When the (100) surface of YMn2GeC (space group Cmcm) (5.6 Å film) is calculated with PET-OMat-S (machine-learned potential), the surface energy σ is 1.78 J/m^2.
When Hg2SeTe (space group R3m) is calculated with GGA-PBEsol, the cell volume per atom is 31.7 Å3/atom.
When Cd₃CoS₄ (space group #38) is calculated with HSE06, the total magnetic moment per atom is 0.38 μ_B/atom.
We ran LDA on Hf2TeSe3 (space group P3m1) (remark: doubtful: it includes the strain energy of another functional's geometry) and found that its excess enthalpy over a mechanical mixture of P3̄m1 HfSe₂ and P3̄m1 HfTe₂ is 3.791 meV/atom.
When a (100) slab of Ruddlesden–Popper KLaTiO₄ (7.6 Å film) is calculated with GGA-PBEsol, the VBM depth below vacuum is 4.62 eV.
When a (0001) slab of β-Si₃N₄ (space group #176) (4.4 Å film) is calculated with HSE06@PBE, the VBM depth below vacuum is 6.75 eV.
When Si substituting for Ga (next to 3 As and 1 Sb) in Ga₂AsSb (space group #160) (6.25% Si) is calculated with GGA-PBEsol, the N(E) within ~0.4 eV of EF is 0.107 states/eV per atom.
When a (110) slab of BN (space group #216) (8.9 Å film) is calculated with HSE06, the calculated minimum direct band gap is 4.184 eV. In the lab, BN (hexagonal (layered), P63/mmc) shows a smallest direct gap of 6.42 eV (film, 300 K, photocurrent excitation spectroscopy).
We ran PBE+D3(BJ) on W2MoS6 (space group Cm) and found that its mean interlayer d-spacing is 6.026 Å.
We ran GGA-PBEsol on neutral antisite In on the Ca sublattice (12-fold site) in CaIn (space group #139) (32-atom cell, In-rich) and found that its formation energy is 0.05 eV.
We ran rev-vdW-DF2 on a (010) slab of Pt₂SiGe (space group #26) (18.3 Å film) (remark: doubtful: it includes the strain energy of another functional's geometry) and found that its surface energy σ is 1.91 J/m^2.
When a neutral Hf vacancy in rock-salt HfC (space group Fm-3m) (32-atom cell, Hf-rich) is calculated with r²SCAN, the formation energy is 9.60 eV.